Calculated properties

Formula & Symmetry & Case & Method & Remark & Result & measured \\
\hline
ScIn$_{2}$Cu$_{3}$O$_{6}$ (0 1 0) & C2/m & t$_{film}$ = 4.9 Å & PW91 & - & conduction band minimum below the vacuum level 3.79 eV & - \\
WMoGeSi$_{3}$ (0 1 0) & Amm2 & t$_{film}$ = 4.6 Å & r2SCAN & - & WF 4.41 eV & - \\
Pb2SSe & Pm & As substituting for Se, 25% As & HSE06 & doubtful & total spin moment per cell 0.047 Bohr magnetons; maximum atom-resolved spin moment 0.009 Bohr magnetons & - \\
GeSi$_{2}$ (11$\bar{2}$0) & P$\bar{3}$m1 & H-passivated thin film, t = 7.8 Å & PBEsol & - & conduction band minimum below the vacuum level 3.52 eV & - \\
cubic ZrN (1 1 0) & - & t$_{film}$ = 8.1 Å & PBEsol & - & WF 2.95 eV & ZrN (Fm-3m): work function = 3.9 eV \\
ordered AlP$_{0.5}$Sb$_{0.5}$ & Cm & - & HSE06@PBE & - & theoretical minimum vertical band gap 1.586 eV & - \\
MnFeNi$_{2}$ (1 1 0) & P4/mmm & t$_{film}$ = 7.4 Å & LDA & - & magnetic moment per atom 1.91 μB per atom & - \\
Na$_{2}$SeO (1 1 0) & P4/mmm & t$_{film}$ = 8.2 Å & PBE & - & WF 4.00 eV & - \\
CaCd2P2 & P-3m1 & Si substituting for P, 1 in 12 & r2SCAN & - & theoretical widest gap in the density of states around E$_{F}$ 1.137 eV; theoretical electronic gap between occupied and empty levels 0.000 eV & undoped CaCd2P2 (P-3m1): band gap = 1.58 eV (powder, photoluminescence) \\
Cs$_{3}$KP$_{2}$O$_{6}$F$_{2}$ & Pmn2$_{1}$ & - & SevenNet-0 (machine-learned potential) & - & transverse sound velocity v$_{t}$ of the polycrystalline aggregate 1.627 km/s; θ$_{D}$ from elastic constants 196.9 K & - \\
zinc-blende AlAs & F-43m & - & PBE & - & mean atomic volume 23.5 Å³/atom & volume = 22.67 Å³/atom (diffraction) \\
thortveitite (Sc$_{2}$Si$_{2}$O$_{7}$) & - & (1 1 0) face, t$_{film}$ = 5.0 Å & LDA & - & valence band maximum below the vacuum level 7.29 eV & - \\